Simulation summary

rVV10 predicts that melonite (NiTe2) has a volume of 24.2 Å³/atom. Measurements on it find a volume of 22.94 Å³/atom (diffraction).
RPBE gives lacunar spinel GaMo4S8 in F-43m a volume of 18.7 Å³/atom. In experiments on it, the volume is 17.77 Å³/atom (diffraction).
r²SCAN+D4 predicts that L12 LuPd3 has a volume of 16.5 Å³/atom. In the lab, it shows a volume of 16.43 Å³/atom (diffraction).
r²SCAN-L gives Na3AlF6 in P21/c a volume of 11.5 Å³/atom. Measurements on Na3AlF6 (P21/c) find a volume of 11.75 Å³/atom (diffraction).
r²SCAN+D4 predicts that RuIn3 in P42/mnm has a volume of 22.3 Å³/atom.
r²SCAN+D4 predicts that RbY(TeO3)2 in Pnma has a volume of 17.7 Å³/atom. In the lab, RbY(TeO3)2 (Pnma) shows a volume of 17.90 Å³/atom (298 K, diffraction).
revTPSS predicts that ilmenite FeTiO3 in R-3 has a volume of 10.3 Å³/atom. In the lab, FeTiO3 (R-3) shows a volume of 10.53 Å³/atom (diffraction).
r²SCAN+D3 gives delafossite CuAlO2 in R-3m a volume of 9.8 Å³/atom. In the lab, CuAlO2 (R-3m) shows a volume of 10.04 Å³/atom (diffraction).
B3LYP predicts that CaAlSiN3 in Cc has a volume of 11.8 Å³/atom.
PBEsol predicts that Fe2BP3O12 in P63/m has a volume of 11.6 Å³/atom. Measurements on it find a volume of 11.52 Å³/atom (293 K, diffraction).
r2SCAN gives Re2O7 in P212121 a volume of 14.7 Å³/atom. In experiments on Re2O7 (P212121), the volume is 14.38 Å³/atom (diffraction).
PBE predicts that Cs2CO3 in P21/c has a volume of 22.7 Å³/atom. Experiment gives Cs2CO3 (P21/c) a volume of 21.21 Å³/atom (diffraction).